{"compound": "titanium orthosilicate (TiSiO4)", "space_group": "Cmmm", "method": "revTPSS", "harmonic mean of the directional hole effective masses [m_0]": 1.721}
{"compound": "Si3Ge3N8", "space_group": "Pm", "system": "under biaxial strain of +2.25% in the (010) plane", "method": "DFT-PBEsol", "lattice parameter a [Å]": 8.020, "lattice parameter b [Å]": 2.978, "c [Å]": 8.049, "density [g cm⁻³]": 4.116, "mean nearest-neighbour distance [Å]": 1.788, "distance from silicon to the closest atom in its first coordination shell [Å]": 1.752}
{"compound": "molybdenum(IV) oxide (MoO2)", "space_group": "I41md", "experimental value": "MoO2 (distorted rutile, P21/c): density = 6.47 g/cm³", "method": "DFT-PBE", "density [g cm⁻³]": 6.295, "mean nearest-neighbour distance [Å]": 1.981, "lattice parameter a [Å]": 6.966, "c [Å]": 5.565, "mean bond length between the Mo site and its 6 nearest neighbours [Å]": 2.027}
{"compound": "beta-Ge3N4", "space_group": "P63/m", "method": "PET-OMAD-S (machine-learned potential)", "average volume per atom [Å³ per atom]": 12.4}
{"compound": "TaNbN2", "space_group": "C2", "system": "under biaxial strain of -0.5% in the (010) plane", "method": "r2SCAN+rVV10", "electronic DOS in a window of about ±0.4 eV centered on the Fermi energy [states/eV per atom]": 0.113}
{"compound": "AgCuIn2", "space_group": "Pmmm", "method": "DFT-PBEsol", "average volume per atom [Å³ per atom]": 18.3}
{"compound": "NaFeAs", "space_group": "P4/nmm", "system": "+2% uniaxial strain along [001], other dimensions held", "experimental value": "unstrained NaFeAs (P4/nmm): highest zone-centre phonon = 281 cm⁻¹ (single crystal, polarised Raman scattering)", "method": "DFT-PBE", "remark": "doubtful; without LO-TO splitting", "highest phonon wavenumber at q = 0 (without LO–TO splitting) [cm^-1]": 295}
{"compound": "WC-type tantalum(IV) carbide", "space_group": "P-6m2", "experimental value": "TaC (rock salt, Fm-3m): bulk modulus = 283 GPa (single crystal, from measured single-crystal elastic constants)", "method": "DFT-PBEsol", "bulk modulus B0 [GPa]": 311}
{"compound": "Ag6ScAl5O12", "space_group": "P-31m", "method": "DFT-r2SCAN", "remark": "doubtful", "harmonic mean of the directional hole effective masses [m_0]": 4.410}
{"compound": "YSn3", "space_group": "Pm-3m", "method": "DFT (LDA)", "average volume per atom [Å³ per atom]": 24.4}
{"compound": "Sn2Ge5Si", "space_group": "P3m1", "system": "under biaxial strain of -0.8% in the (0001) plane", "method": "DFT-PBEsol", "lattice parameter a [Å]": 4.108, "c [Å]": 13.68, "density [g cm⁻³]": 5.221, "mean nearest-neighbour distance [Å]": 2.487, "distance from germanium to the closest atom in its first coordination shell [Å]": 2.421, "longest Ge bond length in the first coordination shell [Å]": 2.649}
{"compound": "Li8HfO6", "space_group": "R-3", "system": "(0001) biaxial strain, ε∥ = +3%, ε⊥ = 0", "method": "MACE-MPA-0+D3(BJ) (machine-learned potential)", "strain energy [meV/atom]": 12.33, "average in-plane stress (tensile positive) [GPa]": 7.062}
{"compound": "PbHgSSe", "space_group": "P63mc", "method": "rev-vdW-DF2", "enthalpy of formation [eV atom⁻¹]": -0.27}
{"compound": "FeB-type titanium monosilicide", "method": "DFT-PBEsol", "electronic DOS in a window of about ±0.2 eV centered on the Fermi energy [states/eV per atom]": 0.286}
{"compound": "ScRuNi2O6", "space_group": "R3", "method": "DFT-PBEsol", "remark": "not the ground state", "highest spin magnetic moment among all atomic sites [μ_B]": 1.435, "electronic DOS in a window of about ±0.2 eV centered on the Fermi energy [states/eV per atom]": 0.396, "spin polarization near the Fermi level [%]": -35.37}
{"compound": "TaSiC2", "space_group": "P63mc", "method": "PET-OMAD-S (machine-learned potential)", "G_VRH [GPa]": 89.53, "Young's modulus (Voigt–Reuss–Hill average) [GPa]": 234.2, "C11 [GPa]": 359.8, "C12 [GPa]": 111.8, "C13 [GPa]": 130.9, "C33 [GPa]": 366.0}
{"compound": "Zr2WTiSe8", "system": "freestanding sheet", "method": "DFT-PBE", "work function [eV]": 5.01}
{"compound": "InGa2BSb4", "space_group": "P3m1", "method": "PET-OMat-S (machine-learned potential)", "average volume per atom [Å³ per atom]": 28.5}
{"compound": "γ-trisilicon tetranitride", "space_group": "Fd-3m", "system": "at 1.5 GPa", "experimental value": "Si3N4 (Fd-3m) at ambient pressure: band gap = 4.85 eV (powder, soft X-ray emission and absorption)", "method": "mBJ", "computed bandgap [eV]": 4.74}
{"compound": "In6P3As2Sb", "space_group": "P-4m2", "system": "-1.2% uniaxial strain along [110]", "method": "GFN1-xTB (tight binding)", "average volume per atom [Å³ per atom]": 28.1}
{"compound": "Rb2Au2Hf2PN3", "space_group": "Fmm2", "method": "DFT-PBEsol", "density [g cm⁻³]": 6.701, "mean nearest-neighbour distance [Å]": 2.211, "lattice parameter a [Å]": 6.956, "lattice parameter b [Å]": 8.568, "c [Å]": 16.55, "mean bond length between the Hf site and its 3 nearest neighbours [Å]": 2.022}
{"compound": "BiInS3", "system": "sheet, on the lattice of BiInSe3", "method": "PBE+D3(BJ)", "remark": "doubtful", "EA [eV]": 5.17}
{"compound": "In4Se3S", "space_group": "P3m1", "method": "r2SCAN+D3(BJ)", "harmonic mean of the directional hole effective masses [m_0]": 0.255}
{"compound": "body-centered cubic zirconium", "experimental value": "density = 6.44 g/cm³ (β, bcc, high-temperature phase), a = 3.609 Å (β, cI2)", "method": "DFT-r2SCAN", "density [g cm⁻³]": 6.595, "mean nearest-neighbour distance [Å]": 3.102, "lattice parameter a [Å]": 3.581, "minimum distance from Zr to any other atom [Å]": 3.102}